Simulation summary

At the HSE12s level, potassium telluride (K2Te5) (#12) shows a theoretical smallest direct gap of 1.068 eV. At the HSE06 level, magnesium zinc tungsten oxide (MgZn3W4O16) (#5) shows a theoretical smallest direct gap of 4.482 eV. At the HSE06+D3(BJ) level, C10H4N2S2 (#14) (+3% biaxial strain in the (010) plane, other dimensions held) shows a theoretical smallest direct gap of 2.830 eV, a hole mass (harmonic mean over directions) of 3.051 m_e, an energy relative to the unstrained cell of 1.562 meV/atom and a mean in-plane stress, positive in tension of 0.628 GPa. According to GLLB-SC, anatase titanium dioxide (+1.12% shear strain between [001] and [100]) has a theoretical smallest direct gap of 4.618 eV. In the lab, unstrained TiO2 (anatase, I41/amd) shows a smallest direct gap of 3.98 eV (experiment quoted from earlier work). At the DD-r2SCANH level, C14H8Se2 (#14) (at 6 GPa) shows a theoretical smallest direct gap of 3.544 eV. According to evGW0@r2SCAN, magnesium mercury zinc sulfide (Mg3HgZnS5) (#160) has a theoretical smallest direct gap of 2.543 eV. According to DD-r2SCANH, C10H4O2S4 (#2) has a theoretical smallest direct gap of 3.061 eV. According to revPBE0, Sc6SeTe8 (P3m1) has a theoretical smallest direct gap of 2.556 eV. According to HSE06+D3(BJ), C24H18N6 (#2) has a theoretical smallest direct gap of 0.525 eV. At the HSEsol level, chalcopyrite-type CuPN2 (+2.4% biaxial strain in the (001) plane) shows a theoretical smallest direct gap of 3.746 eV and a median energy of the optical transitions of 9.892 eV. At the r2SCAN+rVV10 level, bismuth(III) sulfide (#159) shows a theoretical smallest direct gap of 1.263 eV. Experiment gives Bi2S3 (Pnma) a smallest direct gap of 1.7 eV (electrodeposited film). At the Hartree-Fock level, C5Br8F4N2O (C2/c) shows a theoretical smallest direct gap of 11.30 eV.